First-principles data

compound	space group	system	method	calculated band gap [eV]	experimental value
tetragonal Cd₃Zn₂Sn intermetallic	P4/mmm	-	HISS	0.00	-
C40 CrSi₂	P6₂22	+3% strain applied along the [112̄0] axis	GW (G₀W₀@HSE06)	0.72	unstrained CrSi2 (P6222): band gap 0.3 eV (300 K)
AgTlSe	Pnma	-	HSE	1.18	-
AlNi2	I4/mmm	-	HSE	0.00	-
rhombohedral Ba₂Pt₂Zn intermetallic	R3̄m	-	rMS-RPBEl	0.00	-
triclinic Mo₃Se₃S₂Te	P1	-	LDA	0.27	-
rhombohedral strontium tin sulfide (SrSnS₂)	R3̄m	with the lattice vectors of SrPbS₂	GW (G₀W₀@PBE)	2.01	-
CsBH4	F-43m	-	WC	5.55	-
orthorhombic CaCoOS	Cmc2₁	-	HISS	4.07	-
tetragonal magnesium platinum palladium antimonide (MgPt₄PdSb)	P4/mmm	-	r²SCAN+SOC	0.00	-
rhombohedral lutetium scandium gallium nitride (LuSc₃GaN₅)	R3m	-	r²SCAN	0.67	-
orthorhombic indium tantalum oxide (InTaO₄)	Cmmm	[010], [100] shear strain component = +3%	r²SCAN	3.06	-
Mg3ZnO4	Pmmm	-	SCAN+rVV10	3.73	-
triclinic ZnTlAlSe₃Te	P1	-1% isotropic strain within the (001) plane	GW (G₀W₀@r²SCAN)	1.49	-
LiMg2AlSe4	I-4	-	DD-RSH-CAM	4.41	-
Zr3W	Immm	-	HSEsol+SOC	0.00	-
orthorhombic GeSe₂	C222₁	with the lattice vectors of SiSe₂	DD-r²SCANH	2.38	unstrained GeSe2 (amorphous, glass): optical gap 2.24 eV (approximate)
triclinic indium aluminum gallium phosphide (In₂AlGa₃P₆)	P1	-	HSE	2.29	-
ZrTiTe4	P2/m	-1% uniaxial strain along [001]	HSE06+D3(BJ)	0.00	-
tetragonal Cs₂Sr₂PBi	P4mm	+3% equibiaxial strain in (100), other strain components zero	HSE	1.30	-
triclinic AgPbAsO₄	P1̄	-	DD-RSH-CAM	4.58	-
orthorhombic francium cadmium telluride (Fr₂CdTe₂)	Ibam	-	DD-PBE0	2.84	-
orthorhombic AgAlSTe	I2₁2₁2₁	-	HISS	2.32	-
trigonal gallium aluminum nitride (GaAl₂N₃)	P3m1	-1% isotropic strain within the (0001) plane	PBEsol+D3(BJ)	2.94	GaAl2N3 (alloy, P63mc): band gap 4.87 eV (film, optical transmittance and reflectance)